First-principles data

Ba2SrWO6 [C2/m, No. 12] by r²SCAN -> 5p-projected electron count per Ba site in the occupied bands 5.9, mean energy of the filled barium 5p states measured from the valence band edge -10.78 eV, 5d-projected electron count per W site in the occupied bands 3.0, mean energy of the filled tungsten 5d states measured from the valence band edge -3.74 eV, 2p-projected electron count per O site in the occupied bands 5.1, mean energy of the filled oxygen 2p states measured from the valence band edge -1.72 eV
HoCrO4Br [C2/m] by r2SCAN shifted to the HSE06 gap -> refractive index n (λ → ∞) 2.24, electronic contribution to the dielectric constant 5.03, real part of the complex refractive index at 589 nm 2.43, Δn(λ → ∞) 0.219, Δn(589 nm) 0.245, energy at which direct absorption first reaches 1 per micrometre 1.51 eV
Zr2Se [P63/mmc] by r²SCAN -> density of states at the Fermi energy 0.47 per eV per atom
Rh5IrPt2 [I4/mmm, No. 139] by r²SCAN -> real part of the dielectric function at 633 nm -33, imaginary part of the dielectric constant at a wavelength of 633 nm 31
Ti2Co2CuAl5 [P4/mbm] by r²SCAN -> avg. Bader vol. (Ti) 11.0 Å³, avg. Bader vol. (Co) 24.0 Å³, avg. Bader vol. (Cu) 16.9 Å³, avg. Bader vol. (Al) 10.7 Å³
NiAl [Pmmn, No. 59] by r²SCAN -> E_form -0.61 eV per atom; vs observed: NiAl (Pm-3m): formation enthalpy = -121 kJ/mol, or -0.629 eV/atom
Hf5ZrN3 [C2/m, No. 12] by r²SCAN -> DOS at the Fermi level (SOC included) 0.41 per eV per atom, E_coh (SOC) 6.92 eV per atom
Cs2CuCl4 [Pnma] by r2SCAN+rVV10 -> V/N 31.6 A^3/atom; vs observed: volume = 32.88 Å³/atom (diffraction)
BaPd2S3 [P41212] by r²SCAN (remark: elastically unstable) -> stiffness coefficient c11 58.1 GPa, stiffness coefficient c12 59.3 GPa, stiffness coefficient c13 47.1 GPa, stiffness coefficient c33 117 GPa, stiffness coefficient c44 8.7 GPa, stiffness coefficient c66 4.4 GPa
La4RuZn2 [C2/m, No. 12] by r²SCAN -> EFG Vzz (Ru) 13.2 ×10²¹ V/m², asymmetry parameter η of the Ru EFG tensor 0.71, Ru quadrupolar coupling magnitude 147 MHz, highest Ru NQR frequency 40.9 MHz, EFG Vzz (Zn) 3.03 ×10²¹ V/m², asymmetry parameter η of the Zn EFG tensor 0.48
Li2EuSiO4 [P3121] by r²SCAN -> shear elastic modulus 61.2 GPa, elastic modulus (E) 152 GPa, ν 0.24, ρ 4.77 g/cm³, bulk modulus (K) 97.7 GPa, Ranganathan–Ostoja-Starzewski anisotropy index 0.11
La2Pt6Si [C2/m] by r²SCAN -> partial DOS of La 5d states at EF per eV and La atom 0.32, partial DOS of La 4f states at EF per eV and La atom 0.044, partial DOS of Pt 5d states at EF per eV and Pt atom 0.21, partial DOS of Si 3p states at EF per eV and Si atom 0.36
Cu2Au3Ga2 [C2/m, No. 12] by r²SCAN -> ωp 6.73 eV, rms electron group velocity at EF 9.77 ×10⁵ m/s, resistivity–mean free path product (ρλ) 11.4 ×10⁻¹⁶ Ω m², lowest free-carrier plasma energy 6.47 eV, ħω_p (max) 7.16 eV, ρλ product along the best axis 10.4 ×10⁻¹⁶ Ω m²
HfTiRh2Bi2 [Pm] by r²SCAN -> n-type DOS effective mass 2.8 m0, effective density of states for electrons at T = 300 K 1.2e+20 cm^-3, E_CB2 − E_CB1 0.00 eV, valence-band hole effective mass 0.67 m0, mdh* 1.9 m0, effective density of states at the valence band edge at 300 K 6.8e+19 cm^-3
Sc5PdAu4 [P4/mmm] by r²SCAN -> interband ε2 at 3 eV 6.7, interband ε2 at 5 eV 8.9
SrRhSn5 [P4/mmm] by r²SCAN -> stiffness coefficient c11 107 GPa, stiffness coefficient c12 42.0 GPa, stiffness coefficient c13 44.4 GPa, stiffness coefficient c33 97.8 GPa, stiffness coefficient c44 29.9 GPa, stiffness coefficient c66 36.9 GPa